Calculated properties

| Compound | Symmetry | Case | Theory | Remark | Result | lab value |
|---|---|---|---|---|---|---|
| GeSiSb2O | Cc | uniaxial [001] strain of +1% | DFT-PBEsol | - | longest center-to-vertex distance in the O coordination polyhedron 1.864 Å; average transverse strain 0.025 % | - |
| fluorite-type CoSi2 | Fm-3m | +2% biaxial strain in the (001) plane | DFT (LDA) | - | volumetric mass density 5.085 g/cm3; average nearest-neighbor distance ⟨dNN⟩ 2.303 Å; minimum first-shell distance around Co 2.303 Å; longest center-to-vertex distance in the Co coordination polyhedron 2.303 Å; strain perpendicular to the (001) plane -2.152 % | unstrained CoSi2 (cubic, Fm-3m): density 4.95 g/cm³ |
| WMoS4 | P-6m2 | +3% uniaxial strain along [11-20] | GFN1-xTB (tight binding) | doubtful: it relaxed to a cell whose proportions differ from the given one's by over 8% | strain-induced change in total energy 7.398 meV per atom; uniaxial stress (tension positive) 4.423 GPa | - |
| body-centered cubic Mo | - | - | DFT-PBEsol | - | incompressibility 277 GPa | bulk modulus 273 GPa (bcc) |
| monoclinic In2Ge2O7 | - | external pressure of 6 GPa | DFT-PBE | - | longest center-to-vertex distance in the Ge coordination polyhedron 1.778 Å; (V − V0)/V0 -4.270 % | - |
| WNbVSi6 | P2 | - | SevenNet-l3i5 (machine-learned potential) | - | E_form -0.4 eV atom⁻¹ | - |
| α-LiFeO2-type LiInO2 | - | - | PET-OMAD-S (machine-learned potential) | without LO-TO splitting | highest phonon wavenumber at q = 0 (without LO–TO splitting) 555 1/cm | - |
| RuB2 | Pmmn | - | PET-MAD-S 1.6 (machine-learned potential) | - | lowest zone-center optical phonon frequency (negative if imaginary) 133.5 1/cm | - |
| In2SeS | Pmn21 | - | DFT (LDA) | - | direction-averaged hole mass mh (harmonic mean) 0.573 mₑ | - |
| zinc-blende ZnS | F-43m | - | DFT-PBE | - | E_form -0.9 eV atom⁻¹ | formation enthalpy -203 kJ/mol (zinc blende, 298 K) |
| InGa2PAs2 | P3m1 | - | DFT-PBEsol | - | E_form -0.3 eV atom⁻¹ | - |
| Cd3Zn3S5Se | P3m1 | uniaxial [11-20] strain of +2% | HSE06@PBE | - | calculated minimum vertical band gap 2.160 eV | - |
| GdN | Fm-3m | external pressure of 4 GPa | DFT-r2SCAN | - | V/N 15 A^3/atom | GdN (Fm-3m) at ambient pressure: volume 15.62 Å³/atom (diffraction) |
| WMo7Ir5Pt3 | Pm | uniaxial [001] strain of +2% | DFT-PBEsol | - | longest center-to-vertex distance in the Mo coordination polyhedron 2.856 Å; average transverse strain -0.499 % | - |
| CsH2SbO4 | P21 | -0.75% isotropic strain within the (001) plane | MACE-MPA-0 (machine-learned potential) | - | strain-induced change in total energy 0.280 meV per atom; mean in-plane stress (negative in compression) -0.323 GPa | - |
| HfSnS4 | P2/m | +1.5% isotropic strain within the (100) plane | PBE+D3(BJ) | - | V/N 23 A^3/atom | - |